DFT results

compound	space group	case	functional	remark	result	expt.
C2 Ge3	Imm2, orthorhombic	at 16 GPa	GFN1-xTB (tight binding)	-	V/N 13 A^3/atom	-
aluminum tantalate	P-421m, tetragonal	-	GGA-PBEsol	-	volumetric mass density 7.077 g/cc; mean NN distance 1.895 angstrom; lattice constant a 4.723 angstrom; unit-cell edge length c 5.720 angstrom; ⟨dNN⟩ (Ta site, 6-fold coordination) 1.980 angstrom	AlTaO4 (alumotantite, Pbcn): density 7.47 g/cm³
SnSi3	P-4m2	-	PET-MAD-S 1.6 (machine-learned potential)	-	bulk modulus B0 72 GPa	-
Se4 Sn1 Ti1	-	two-dimensional crystal, isotropic in-plane strain of +0.75%	GGA-PBE	-	work function Φ 5.7 eV	-
Sn3S4Se2	P-3m1	-0.75% biaxial strain in the (0001) plane	MACE-MPA-0+D3(BJ) (machine-learned potential)	-	V/N 23 A^3/atom	-
C6 Hf2 Ta3 W1	C2, monoclinic	-	GGA-PBEsol	-	density of electronic states g(E) within roughly 0.4 eV on either side of the Fermi level 0.297 states/eV per atom	-
MgGeN2	R-3m	-	WC	-	elastic constant C13 44.22 GPa; elastic constant C33 412.8 GPa; elastic constant C44 130.9 GPa; isotropic Poisson ratio (VRH) 0.176; polycrystalline P-wave velocity 8.503 km/s; transverse wave speed cT in a polycrystalline solid 5.329 km/s	-
calcium orthogermanate	P-3m1, trigonal	-	GGA-PBEsol	-	V/N 14 A^3/atom	Ca2GeO4 (Pnma): volume 14.46 Å³/atom (295 K, diffraction)
strontium oxide	P4/nmm, tetragonal	-	GW (G0W0@PBE)	-	calculated bandgap energy 4.6 eV	SrO (rocksalt, Fm-3m): band gap 6.1 eV (powder, O K-edge XES and XAS)
Si2 Ta2 Ti1 Zr1	Amm2, orthorhombic	at 12 GPa	r2SCAN meta-GGA	-	V/N 16 A^3/atom	-
Al1 Ga5 N6	Cm, monoclinic	-	revPBE	-	directional harmonic mean hole mass ⟨1/mh*⟩⁻¹ 0.434 m0	-
tungsten carbide	Fm-3m, cubic	(110) plane strained biaxially by -1%	GGA-PBEsol	without LO-TO splitting	top zone-centre optical mode 466 cm-1	-
Cl3 K1 Pb1	Pm-3m, cubic	-	LAK	-	electron effective mass m* 0.31 m0	-
scheelite-type NaO4I	-	(001) plane strained biaxially by +1.5%	optB88-vdW	-	V/N 15 A^3/atom	unstrained NaO4I (I41/a): volume 14.18 Å³/atom (diffraction)
rock-salt tin telluride	Fm-3m, cubic	-	GGA-PBEsol	-	volumetric mass density 6.578 g/cc; mean NN distance 3.144 angstrom; lattice constant a 6.289 angstrom; ⟨dNN⟩ (Sn site, 6-fold coordination) 3.144 angstrom	density 6.45 g/cm³ (298 K), a = 6.28 Å (cubic)
Ge3Sn3N8	Pm	-	r2SCAN meta-GGA	-	calculated Eg^dir 0.929 eV	-
AlB3N4	P-6m2	at 8 GPa	GW (G0W0@PBE)	-	calculated Eg^dir 5.087 eV	-
Be1 Zn2	Amm2, orthorhombic	-	GGA-PBE	-	density of electronic states g(E) within roughly 0.2 eV on either side of the Fermi level 0.197 states/eV per atom	-
Nb1 O5 Ta1	I4mm, tetragonal	-	GGA-PBEsol	-	formation energy from the elements -2.7 eV per atom	-
Fe2 Ni3 Pt3	Cmmm, orthorhombic	at 10 GPa	EAM (force field)	-	V/N 12 A^3/atom	-
MgCu2-type HfMo2	-	[110] axis strained uniaxially by +1%	TPSS	-	density of electronic states g(E) within roughly 0.2 eV on either side of the Fermi level 0.526 states/eV per atom	-
C1 Ni6 Si2	P-62m, hexagonal	-	GGA-PBEsol	-	V/N 10 A^3/atom	-
La2 S6 W1	R-3, rhombohedral	-	optB88-vdW	-	lowest q = 0 optical phonon frequency ν_opt (minus sign if imaginary) -159.0 cm-1	-
As1 Bi1 Ga2	P-4m2, tetragonal	-	GGA-PBEsol	-	V/N 22 A^3/atom	-